Simulation summary

PBEsol predicts that PtNiSi2 [P4mm] has a frequency of the lowest Γ-point optical mode (negative values denote imaginary frequencies) of 132.3 cm^-1.
AM05 predicts that HfAu [Pm-3m] has a formation energy per atom of -0.44 eV atom⁻¹.
PBE+SOC predicts that Ag3Zn3Sn2 [Pmm2] has a calculated VBM–CBM gap of 0.00 eV.
PBE predicts that a 2D slab of CoNiBr4 (+2.25% biaxial strain in its plane) has a magnetic moment per atom of 0.83 μB/atom.
r²SCAN gives IrPtSi2 [Pmn2_1] an average DOS within approximately ±0.2 eV of the Fermi level of 0.124 states/eV per atom.
PBEsol predicts that CaCdSnH2 [P3m1] has a Voigt–Reuss–Hill shear modulus of 19.44 GPa, a Young's modulus (Voigt–Reuss–Hill average) of 50.81 GPa, an elastic modulus C11 of 84.09 GPa, an elastic modulus C12 of 53.54 GPa, an elastic modulus C13 of 25.99 GPa and an elastic modulus C33 of 47.21 GPa.
Experimentally, unstrained MgTe (wurtzite, P63mc) has a density of 3.85 g/cm³. PBEsol predicts that rocksalt MgTe (+1.5% biaxial strain in the (001) plane) has a density ρ of 4.790 g/cm³, a mean NN distance of 2.931 Å, a minimum first-shell coordination distance d_min of Te of 2.931 Å, a longest Te–neighbour distance in the first coordination sphere of 2.997 Å and an out-of-plane strain ε_⊥ for the (001) orientation of -0.743 %.
PBE+D3(BJ) gives FeNbAs2Cl2 [P-6m2] (no spin) a calculated VBM–CBM gap of 0.00 eV.
PBE+D4+SOC predicts that Zn4Te2SSe [Amm2] (at 6 GPa) has an electron band mass of 0.15 m0.
WC predicts that VW2MoSi8 [P2/m] (-2% biaxial strain in the (010) plane) has an average DOS within approximately ±0.4 eV of the Fermi level of 0.240 states/eV per atom.
PET-OMat-S (machine-learned potential) gives CoPt3Si4 [Pm] a formation energy per atom of -0.64 eV atom⁻¹.
PBE gives Pb3PtS8 [R-3m] (remark: doubtful: the gap is so narrow that the bands may be inverted) a harmonic average of the effective mass of holes over crystal directions of 1.264 m0.
PBE gives TaVCo4 [F-43m] (on the lattice of TaNbCo4) an average DOS within approximately ±0.2 eV of the Fermi level of 1.754 states/eV per atom and a spin polarization near E_F of -10.33 %.
rev-vdW-DF2 predicts that PdSeS [P2_1/c] has a Voigt–Reuss–Hill shear modulus of 23.62 GPa, a Young's modulus (Voigt–Reuss–Hill average) of 61.38 GPa, a Poisson's ratio (Voigt–Reuss–Hill average) of 0.299, a polycrystalline longitudinal sound velocity of 3.705 km s⁻¹, an isotropic aggregate V_S of 1.982 km s⁻¹ and a Debye temperature derived from elastic moduli of 242.7 K.
r²SCAN predicts that WMo2N3 [P-3m1] (-1% uniaxial strain along [0001]) has a cell parameter a of 2.857 Å, a lattice parameter c of 16.98 Å, a density ρ of 11.56 g/cm³, a mean NN distance of 2.167 Å, a minimum first-shell coordination distance d_min of W of 2.165 Å and a longest W–neighbour distance in the first coordination sphere of 2.169 Å.
PBE+D3(BJ) gives beta-quartz GeO2 (remark: doubtful: it includes the strain energy of another functional's geometry) an energy difference ΔE with respect to the Pccn phase of 8.91 meV/atom.
PBEsol gives SiGe2N4 [I-42d] a calculated VBM–CBM gap of 2.60 eV.
PBE predicts that Fe2NiB3 [Cmcm] (-1.5% biaxial strain in the (001) plane) has a longest B–neighbour distance in the first coordination sphere of 2.172 Å and an out-of-plane strain ε_⊥ for the (001) orientation of 1.583 %.
Experimentally, unstrained TiCu (P4/nmm) has a volume of 14.22 Å³/atom (diffraction). PET-MAD-S 1.6 (machine-learned potential) predicts that TiCu [P4/nmm] (-3% biaxial strain in the (001) plane) has a V/N of 13.8 Å3/atom.
PBE gives SnSiO4 [P2] (-1.5% uniaxial strain along [010]) an electron band mass of 0.47 m0.
PBEsol predicts that BaCaSn2O6 [I-42m] has a density ρ of 6.340 g/cm³, a mean NN distance of 2.174 Å, a cell parameter a of 5.685 Å, a lattice parameter c of 8.280 Å and a ⟨d⟩ from the Sn site to its 6 NNs of 2.070 Å.
SCAN predicts that CuGaOTe [P3m1] (at 1.5 GPa) has a calculated VBM–CBM gap of 0.00 eV.
PBE gives L12 LiAl3 (-0.75% uniaxial strain along [111]) an average DOS within approximately ±0.2 eV of the Fermi level of 0.315 states/eV per atom and a ⟨v_F⟩ of 11.93 10⁵ m/s.
PBEsol predicts that BiSb [P4/mmm] has a calculated VBM–CBM gap of 0.00 eV.
rev-vdW-DF2 gives WMoSeTe3 [P3m1] a calculated VBM–CBM gap of 0.62 eV.
PBE predicts that Pb2LaNbO6 [C2/m] (remark: doubtful) has a harmonic average of the effective mass of holes over crystal directions of 0.885 m0.
PBE+D3 predicts that K3TeF [Pm-3m] (+2.4% biaxial strain in the (001) plane) (remark: doubtful) has a V/N of 30.0 Å3/atom.
r²SCAN+rVV10 predicts that Sb10Te3 [R-3m] has a calculated VBM–CBM gap of 0.00 eV.
rev-vdW-DF2 predicts that MoVSn2Se8 [Pm] has a minimum first-shell coordination distance d_min of V of 2.449 Å and a longest V–neighbour distance in the first coordination sphere of 2.608 Å.
LDA gives Ce3Ga [Pm-3m] (at 1 GPa) a calculated VBM–CBM gap of 0.00 eV.
PBEsol predicts that CoAg [R-3m] (spins alternating (10-11) planes) has a magnetic moment per atom of 0.00 μB/atom.
SevenNet-0 (machine-learned potential) predicts that Sn3Ge4Se4Te3 [R3m] has a formation energy per atom of -0.27 eV atom⁻¹.